When Mg2AlBiO6 (space group R3, rhombohedral) is calculated with r²SCAN, the V/N is 10.7 Å³/atom.
We ran SevenNet-l3i5 (machine-learned potential) on Rb3SO4F (space group P-43m, cubic) and found that its V/N is 20.7 Å³/atom.
We ran MACE-MPA-0 (machine-learned potential) on IrGa2 (space group Immm, orthorhombic) and found that its V/N is 17.4 Å³/atom. Experimentally, IrGa2 (Cmcm) has a volume of 15.32 Å³/atom (diffraction).
When distrontium copper trioxide (Sr2CuO3) (space group Immm, orthorhombic) is calculated with PET-OMat-S (machine-learned potential), the V/N is 14.9 Å³/atom. In experiments on Sr2CuO3 (Immm), the volume is 14.54 Å³/atom (diffraction).
When Lu2Si2O7 (space group C2/m) (at 8 GPa) is calculated with PBEsol, the V/N is 11.9 Å³/atom. When Lu2Si2O7 (C2/m) at ambient pressure is measured, the volume is 12.51 Å³/atom (293 K, diffraction).
When BaSr3O4 (space group Pm-3m, cubic) (under an applied pressure of 6 GPa) is calculated with rigid-ion Morse (force field), the V/N is 16.8 Å³/atom.
When bismuth triselenide (Bi2Se3) (space group R-3c, rhombohedral) is calculated with PET-OMat-S+D3(BJ) (machine-learned potential), the V/N is 30.8 Å³/atom. Experimentally, Bi2Se3 (R-3m) has a volume of 28.38 Å³/atom (diffraction).
We ran r²SCAN on strontium titanium oxide (SrTiO3) (space group R-3c, rhombohedral) and found that its V/N is 11.9 Å³/atom. Experiment gives SrTiO3 (Pm-3m) a volume of 11.85 Å³/atom (diffraction).
When Cs2NaTaTe2Se2 (space group C2, monoclinic) is calculated with SCAN, the V/N is 39.1 Å³/atom.
When Al2InGaTe2SeS (space group Cm, monoclinic) is calculated with PET-OMat-S+D3(BJ) (machine-learned potential), the V/N is 28.3 Å³/atom.
We ran r²SCAN on Sr3Sc2O6 (space group I4/mmm, tetragonal) and found that its V/N is 15.0 Å³/atom.
We ran HSE06 on FrCs2I3Cl6 (space group C2/m, monoclinic) and found that its V/N is 38.2 Å³/atom.
We ran r²SCAN on BaSrZr2O6 (space group Imm2) and found that its V/N is 14.4 Å³/atom.
We ran HSE06 on LaScIn4 (space group P6/mmm, hexagonal) and found that its V/N is 25.5 Å³/atom.
When Rb2NaLiZn2O4 (space group Cm, monoclinic) is calculated with MACE-MPA-0 (machine-learned potential), the V/N is 16.1 Å³/atom.
We ran r2SCAN+D3(BJ) on AgYTe2 (space group R3m) and found that its V/N is 35.4 Å³/atom.
We ran HISS on Sn2SiGe2 (space group R3m) (at 8 GPa) and found that its V/N is 23.9 Å³/atom.
We ran r2SCAN-L on vanadium(II) selenide (VSe) (space group P6_3/mmc, hexagonal) (ε_[0001] = +1%, uniaxial) (remark: not the ground state) and found that its V/N is 19.0 Å³/atom. In experiments on unstrained VSe (P63/mmc), the volume is 16.59 Å³/atom (diffraction).
When Pt3S2Se2Te2 (space group P3m1, trigonal) is calculated with rVV10, the V/N is 22.2 Å³/atom.
When AgGaSSe (space group I2_12_12_1, orthorhombic) is calculated with PET-OMat-S (machine-learned potential), the V/N is 23.9 Å³/atom.
When MgLa2Zn (space group Fm-3m) is calculated with MS0, the V/N is 28.2 Å³/atom.
We ran PBEsol+D3 on Hg2Zn2STe3 (space group Pm) and found that its V/N is 28.4 Å³/atom.
We ran BEEF-vdW on MgPt2Al (space group P4/mmm) and found that its V/N is 15.3 Å³/atom.
We ran PET-OMat-S+D3(BJ) (machine-learned potential) on rocksalt sodium fluoride (under biaxial strain of -1.5% in the (111) plane) and found that its V/N is 12.1 Å³/atom. As measured, unstrained NaF (Fm-3m) has a volume of 12.44 Å³/atom (303 K, diffraction).